DFT results

Crystal, Symmetry, System, Method, Remark, Result, measured
2H-GaAs, -, (0001) plane strained biaxially by -1.2%, PBE+D3(BJ), without LO-TO splitting, ω_max(Γ) 276 1/cm, "GaAs (P63mc): highest zone-centre phonon 267 cm⁻¹ (nanostructure, Raman scattering at room temperature)"
ZrHfO4, Pmmn, -, DFT (LDA), -, a-axis lattice constant 3.545 Å; b-axis lattice constant 3.545 Å; c 10.19 Å; D_calc 8.657 g cm⁻³; average distance from each atom to its closest neighbor 2.063 Å, -
wurtzite MgS, -, B4-type starting model, DFT (LDA), -, relative energy vs. the P63mc polymorph -8.21 meV per atom, -
Ta6C2N, P312, (0001) plane strained biaxially by -1.5%, DFT (PBE), -, mean density of states in a window of roughly ±0.2 eV centred on E_F 0.295 states/eV per atom; energy difference ΔE with respect to the unstrained lattice 9.615 meV per atom; average in-plane stress (σ_xx + σ_yy)/2 (tensile > 0) -7.720 GPa, -